At the vdW-DF3-opt1 level, Hf4AlSiC2 (P-6m2) shows a calculated band-gap energy of 0.00 eV.
At the vdW-DF-cx level, ScAcLi$_{4}$Na$_{2}$P$_{4}$ (C2/m) shows a calculated band-gap energy of 0.54 eV.
According to r2SCAN+SOC, Al$_{2}$NbC$_{2}$ (R$\bar{3}$m) has a calculated band-gap energy of 0.00 eV.
According to WC, Al$_{2}$BAs$_{3}$ (P3m1) (at p = 1.5 GPa) has a calculated band-gap energy of 0.41 eV.
According to HSE06+D3(BJ), Ag2TeF6 (R-3) has a calculated band-gap energy of 4.30 eV.
According to WC, TiCd$_{2}$Se$_{2}$S$_{2}$ (Fmm2) has a calculated band-gap energy of 1.09 eV.
At the DFT-HSE06 level, In$_{2}$Mg$_{3}$Se$_{6}$ (R3) shows a calculated band-gap energy of 1.99 eV.
At the HISS+SOC level, HgZn3S4 (Amm2) shows a calculated band-gap energy of 2.67 eV.
At the DFT-PBEsol level, LaPdMgGa2 (F222) (remark: doubtful: it relaxed to a cell whose proportions differ from the given one's by over 8%) shows a calculated band-gap energy of 0.00 eV.
At the B1WC level, AlSbO$_{4}$ (aluminum antimonate) (P2$_{1}$/c) (constrained to the ScSbO$_{4}$ lattice) shows a calculated band-gap energy of 2.12 eV.
According to DFT-HSE06, SrBaAsI (R3m) (-1.6% isotropic strain within the (11$\bar{2}$0) plane) has a calculated band-gap energy of 1.97 eV.
At the r2SCAN+D3(BJ) level, Zn$_{3}$BeTe$_{4}$ (P$\bar{4}$m2) shows a calculated band-gap energy of 2.29 eV.
At the AM05 level, Cs2SiS3 (C2/m) (-2.25% uniaxial strain along [010], other dimensions held) shows a calculated band-gap energy of 2.89 eV.
According to DFT-HSE06, NbTa$_{2}$Cs$_{3}$O$_{9}$ (Cmmm) has a calculated band-gap energy of 2.85 eV.
In the lab, unstrained RuB2 (orthorhombic layered, puckered boron honeycomb, Pmmn) shows a band gap of 0 eV (metallic, no gap). At the PBEsol+DMFT level, RuB$_{2}$ (ruthenium diboride) (Pmmn) (-0.5% isotropic strain within the (100) plane) shows a calculated band-gap energy of 0.00 eV.
Experimentally, unstrained IrTiGe (Pnma) has a band gap of 0 eV (a metal, no gap). At the optB88-vdW level, IrTiGe (P$\bar{6}$m2) (+0.75% [0001] uniaxial strain) shows a calculated band-gap energy of 0.00 eV.
At the DFT-HSE06 level, Pb$_{4}$GeSe$_{3}$Te$_{2}$ (R3m) (remark: doubtful: the cells may differ in a second way, such as a distortion that only some of them made, so their differences needn't come from the stated change) shows a calculated band-gap energy of 0.61 eV.
At the HSE03 level, Sn$_{6}$SiO$_{8}$ (F$\bar{4}$3m) shows a calculated band-gap energy of 1.88 eV.
At the DFT-HSE06 level, GaPdNb (P6$_{3}$/mmc) shows a calculated band-gap energy of 0.00 eV.
At the DD-RSH-CAM level, GaAlBaSe$_{4}$ (Ama2) shows a calculated band-gap energy of 3.98 eV.
According to DD-RSH-CAM, NbTlNa$_{2}$O$_{4}$ (I$\bar{4}$2m) has a calculated band-gap energy of 5.78 eV.
According to r2SCAN+rVV10, Y$_{3}$O (P6$_{3}$22) (constrained to the Sc$_{3}$O lattice) has a calculated band-gap energy of 0.00 eV.
At the DFT-PBEsol level, stannite CdCu$_{2}$SiTe$_{4}$ (I$\bar{4}$2m) (-2% [100] uniaxial strain) shows a calculated band-gap energy of 0.36 eV.
At the HISS level, Al$_{2}$Ir$_{2}$Ge (P$\bar{3}$m1) shows a calculated band-gap energy of 0.00 eV.
According to DFT-HSE06, Zn$_{5}$MgS$_{2}$Te$_{4}$ (Cm) has a calculated band-gap energy of 2.20 eV.
At the DFT-PBEsol level, ScMgNO (Pmma) shows a calculated band-gap energy of 1.93 eV.
At the DD-PBE0 level, Zr$_{3}$HfBr$_{8}$ (R3m) (constrained to the HfZr$_{3}$Cl$_{8}$ lattice) shows a calculated band-gap energy of 0.83 eV.
Experiment gives unstrained CdS (greenockite, P63mc) a band gap of 2.4 eV. According to HISS+SOC, hexagonal cadmium sulfide (-2.25% [1$\bar{1}$00] uniaxial strain) has a calculated band-gap energy of 2.63 eV.
According to DFT-HSE06, TbOF (P4/nmm) has a calculated band-gap energy of 0.00 eV.
Experimentally, unstrained Cd5SeTe4 (alloy, F-43m) has a band gap of 1.43 eV (photoluminescence). According to DFT-HSE06, Cd5SeTe4 (R3m) (on the lattice of Hg5SeTe4) has a calculated band-gap energy of 1.22 eV.
According to DFT-HSE06, Ca2RhAgN (P4/mmm) has a calculated band-gap energy of 0.00 eV.
Experiment gives RuGe (B20 cubic, P213) a band gap of 0.15 eV (ceramic, electrical resistivity). According to r2SCAN+SOC, RuGe (Pm-3m) has a calculated band-gap energy of 0.00 eV.